With HSE06@PBE, we obtain for the (11-20) surface of InAl2As3 (P3m1) (8.3 Å film) an electron affinity (EA) of 3.77 eV.
With r2SCAN, we obtain for an isolated sheet of Bi<sub>2</sub>Sb<sub>2</sub>SeTe<sub>5</sub> an electron affinity (EA) of 4.45 eV.
With MS2, we obtain for zincblende GaAs (110) (4.1 Å film) an electron affinity (EA) of 3.72 eV. Measurements on the (110) surface of GaAs (F-43m) find an electron affinity of 4.07 eV (single crystal, (110) face, photoelectric threshold minus gap).
With SCAN, we obtain for scheelite-type CaWO<sub>4</sub> (001) (8.6 Å film) an electron affinity (EA) of 3.67 eV.
With PBEsol, we obtain for rhombohedral TlBiSe<sub>2</sub> (11-20) (R-3m) (4.3 Å film) an electron affinity (EA) of 3.38 eV.
Calculations on an isolated sheet of monoclinic HfSSe (P2/m) (2 layers) with PBE+D3(BJ) yield an electron affinity (EA) of 5.21 eV.
Calculations on a neutral selenium-on-tellurium antisite defect in a sheet of Bi<sub>2</sub>Se<sub>2</sub>Te (35-atom cell) with PBEsol yield an electron affinity (EA) of 4.99 eV.
Calculations on rhombohedral ordered PbS<sub>0.5</sub>Se<sub>0.5</sub> (11-20) (R-3m) (8.5 Å film) with WC yield an electron affinity (EA) of 3.49 eV.
With PBEsol, we obtain for the (111) surface of Ca2OsH6 (Fm-3m) (16.5 Å film) an electron affinity (EA) of 1.24 eV.
With HSE06@PBE, we obtain for a slab model of the (110) surface of ZnSe (about 12 Å thick, with Te for the outermost Se) an electron affinity (EA) of 3.31 eV.
With r²SCAN+rVV10, we obtain for monoclinic PbSnTe<sub>2</sub> (010) (C2/m) (11.5 Å film) an electron affinity (EA) of 4.32 eV.
Calculations on rhombohedral Ga<sub>5</sub>N<sub>2</sub>P<sub>2</sub>As (11-20) (R3m) (5.4 Å film) with LDA yield an electron affinity (EA) of 4.71 eV.
With PBE0@PBE, we obtain for an isolated sheet of alpha-GeS (2 layers) an electron affinity (EA) of 2.86 eV. Experiment gives GeS (Pnma) an electron affinity of 4.11 eV (photoemission ionisation energy minus band gap).
With PBEsol, we obtain for orthorhombic CdZn<sub>4</sub>SSe<sub>4</sub> (100) (Imm2) (4.0 Å film) an electron affinity (EA) of 3.48 eV.
With LDA, we obtain for monoclinic Ga<sub>2</sub>S<sub>3</sub> (010) (9.6 Å film) an electron affinity (EA) of 4.43 eV.
Calculations on NaCl-type SnTe (001) (16.0 Å film) with PBE yield an electron affinity (EA) of 3.86 eV. When SnTe (cubic, Fm-3m) is measured, the electron affinity is 4.5 eV (298 K).
Calculations on monoclinic ordered GeSe<sub>0.5</sub>Te<sub>0.5</sub> (010) (Cm) (8.1 Å film) with PBEsol yield an electron affinity (EA) of 4.16 eV.
Calculations on the (100) surface of In3PAsSb (Imm2) (11.1 Å film) with RPBE yield an electron affinity (EA) of 4.08 eV.
Calculations on a (110) film of HgTe (about 12 Å thick) with LDA yield an electron affinity (EA) of 4.60 eV.
Calculations on the (010) surface of Mg2Zn4S3Te3 (Cm) (12.4 Å film) with HSE06@PBE yield an electron affinity (EA) of 3.37 eV.
Calculations on orthorhombic CaCl<sub>2</sub> (010) (Pnnm) (9.7 Å film) with PBE yield an electron affinity (EA) of 2.60 eV.
Calculations on rocksalt ZnO (110) (Fm-3m) (15.1 Å film) with SCAN yield an electron affinity (EA) of 4.82 eV. Experiment gives ZnO (P63mc) an electron affinity of 4.5 eV.
Calculations on cubic LiAlH<sub>4</sub> (110) (P-43m) (14.2 Å film) with PBEsol yield an electron affinity (EA) of 3.48 eV.
With PBE0@PBE, we obtain for the (100) surface of SiGe (Ama2) (5.9 Å film, hydrogen-capped) an electron affinity (EA) of 2.65 eV.